Calculated properties

[PBE] NiAg3 [Pm-3m] (remark: without LO-TO splitting): ω_max(Γ) = 183 cm-1
[PBE] Y2O2Se [P-3m1], under uniaxial strain of +1% in the [0001] direction (remark: without LO-TO splitting): ω_max(Γ) = 441 cm-1
[MACE-MPA-0 (machine-learned potential)] SiGe [Cm], at 1.5 GPa (remark: without LO-TO splitting): ω_max(Γ) = 416 cm-1 [measured: Si0.5Ge0.5 (diamond-type random alloy, Fd-3m): highest zone-centre phonon 490 cm⁻¹ (film, 300 K, Raman scattering)]
[SevenNet-l3i5 (machine-learned potential)] In2PAs [R3m] (remark: without LO-TO splitting): ω_max(Γ) = 314 cm-1
[PBEsol] Al4PSb3 [P-4m2], shear strain of +1.5% between the [001] and [110] directions (remark: without LO-TO splitting): ω_max(Γ) = 376 cm-1
[PBEsol] titanium niobium germanide TiNbGe2 [R-3m] (remark: without LO-TO splitting): ω_max(Γ) = 295 cm-1
[PBE] Al2NP [P3m1], uniaxial ε_[1-100] = +2.4%, ε_⊥ = 0 (remark: doubtful: the k-mesh, or the interpolation on it, may be too coarse; without LO-TO splitting): ω_max(Γ) = 623 cm-1
[PET-OMAD-S (machine-learned potential)] sodium platinum antimonide NaPt4Sb2 [R-3m] (remark: without LO-TO splitting): ω_max(Γ) = 203 cm-1